DFT results

DFT-r2SCAN predicts that SnMoV4 [Amm2] has a cell volume per atom of 14.8 Å3/atom. PET-MAD-S 1.6 (machine-learned potential) predicts that ordered OsSbTe0.25S0.75 [P1] has a cell volume per atom of 19.8 Å3/atom. GFN1-xTB (tight binding) gives InGaAs2 [Cmmm] a cell volume per atom of 26.6 Å3/atom. DFT-r2SCAN gives Sn3Ir2 [C2/c] a cell volume per atom of 21.8 Å3/atom. DFT-PBEsol gives In3AlCu2Ag [Amm2] a cell volume per atom of 18.2 Å3/atom. DFT-r2SCAN predicts that BaAg3Sb2 [C2/m] has a cell volume per atom of 26.1 Å3/atom. DFT-r2SCAN gives Al6Ni [R-3] a cell volume per atom of 14.7 Å3/atom. DFT-PBEsol gives Al3FeSc4 [P4/mmm] a cell volume per atom of 17.7 Å3/atom. SevenNet-l3i5 (machine-learned potential) gives In6N3PAs2 [P31m] a cell volume per atom of 21.4 Å3/atom. vdW-DF-C09 predicts that CdCa2N2 [I4/mmm] has a cell volume per atom of 16.8 Å3/atom. DFT-r2SCAN predicts that ordered HfCuSn0.5Si0.5P [P-4m2] has a cell volume per atom of 16.0 Å3/atom. SevenNet-0 (machine-learned potential) predicts that NiSc5 [P-1] has a cell volume per atom of 21.7 Å3/atom. SevenNet-0 (machine-learned potential) predicts that Fe5VC2 [P21] has a cell volume per atom of 9.7 Å3/atom. DFT-PBEsol predicts that AuCa2AsO6 [C2/m] has a cell volume per atom of 12.3 Å3/atom. DFT-r2SCAN predicts that V5Ge [Cmmm] has a cell volume per atom of 13.3 Å3/atom. In experiments on RbPO3 (P21/c), the volume is 16.50 Å³/atom (diffraction). DFT-PBEsol predicts that RbPO3 [P21/c] has a cell volume per atom of 16.6 Å3/atom. DFT-PBEsol gives Ga2Cu2Eu [P4/nmm] a cell volume per atom of 17.4 Å3/atom. DFT-PBEsol gives Ni3PtGe2Si2 [P4mm] a cell volume per atom of 12.9 Å3/atom. PET-OMat-S (machine-learned potential) gives Ni3Pd3FeMn [Pmmm] a cell volume per atom of 13.1 Å3/atom. DFT-PBEsol gives Pt4NiPd3Au4Ga4 [I4mm] a cell volume per atom of 14.8 Å3/atom. MACE-MPA-0 (machine-learned potential) gives MoRh2Cu [I4/mmm] a cell volume per atom of 13.9 Å3/atom. In the lab, MgCs2Cl4 (Pnma) shows a volume of 34.72 Å³/atom (diffraction). DFT (LDA) gives MgCs2Cl4 [I4/mmm] a cell volume per atom of 28.6 Å3/atom. PET-MAD-S 1.6 (machine-learned potential) gives Ag3Au2 [R-3m] a cell volume per atom of 17.5 Å3/atom. PET-MAD-S 1.6 (machine-learned potential) predicts that V3Si4Ge2 [C2] has a cell volume per atom of 13.0 Å3/atom. DFT-PBEsol gives ordered Ga0.2Al0.8P0.8As0.2 [Cm] a cell volume per atom of 20.9 Å3/atom. PET-OMat-S (machine-learned potential) predicts that AuAg2In [I-4m2] has a cell volume per atom of 18.9 Å3/atom. DFT-r2SCAN gives CuAg8 [R-3] a cell volume per atom of 16.7 Å3/atom. DFT-PBEsol predicts that InAl2Ga3Sb3As3 [P1] has a cell volume per atom of 26.6 Å3/atom. PET-MAD-S 1.6 (machine-learned potential) gives CaCsHClF [Pmmm] a cell volume per atom of 24.1 Å3/atom. Experiment gives Be2MgN2 (P-3m1) a volume of 7.70 Å³/atom (diffraction). DFT-HSE06 gives Be2MgN2 [P-3m1] a cell volume per atom of 7.5 Å3/atom. EAM (force field) gives Cu5Pt6W [Cmmm] (remark: doubtful: it relaxed to a cell whose proportions differ from the given one's by over 8%) a cell volume per atom of 13.5 Å3/atom. MACE-MPA-0 (machine-learned potential) gives ordered Mo0.5W0.5Si3C4 [Amm2] a cell volume per atom of 11.4 Å3/atom.